Ni(OH)2 (P-3m1): theory against experiment

Néel temperature
- calculated, r²SCAN+U+rVV10: 17 K
- calculated, r²SCAN+U+rVV10 fit to orders, Monte Carlo: 17 K
- lab: 24.8 K (by magnetometry)
- lab: 25.75 K (CdI2 type, bulk, adiabatic calorimetry)
- lab: 28 K